DFT results

Compound; Space group; Case; experiment; Method; Volume [A^3/atom]
tetragonal LaFe4Al8; I4/mmm; -; -; DFT (r2SCAN); 15.3
tetragonal Sr8ZrTi7O24; I4mm; -; -; DFT (r2SCAN); 12.3
Gd3NCl6; P-1; -; -; DFT (r2SCAN); 24.3
alpha-Bi2O3; P21/c; -; volume 16.47 Å³/atom (diffraction); HSE06+D3; 15.9
rock-salt VC; Fm-3m; no spin; VC (Fm-3m): volume 9.14 Å³/atom (diffraction); DFT (r2SCAN); 8.9
chalcopyrite cadmium germanium diphosphide; I-42d; -; volume 22.15 Å³/atom (diffraction); hybrid DFT (HSE06); 22.5
orthorhombic CaCe2B2N4; Immm; -; -; DFT (r2SCAN); 12.8
orthorhombic Sc7Ir2Te2; Imm2; -; -; DFT (r2SCAN); 22.1
rhombohedral ZnScGaO4; R3m; -; -; DFT (r2SCAN); 11.3
hexagonal Pr2Mn3Cu9Sb7; P-6; -; -; DFT (r2SCAN); 19.0
Sr23PtNb4O32; Cm; -; -; DFT (r2SCAN); 17.3
orthorhombic MgCdS2; Pmc21; -; -; r²SCAN+rVV10; 23.7
W7MoS16; P-6m2; -; -; HSE06+D3; 16.7
triclinic Au9Si2O8(NO3); P1; -; -; DFT (r2SCAN); 16.2
monoclinic BiMgCrO5; P21/c; -; -; r²SCAN+rVV10; 13.5
orthorhombic Ba5Si2N6; P212121; -; volume 18.66 Å³/atom (diffraction); DFT (r2SCAN); 18.9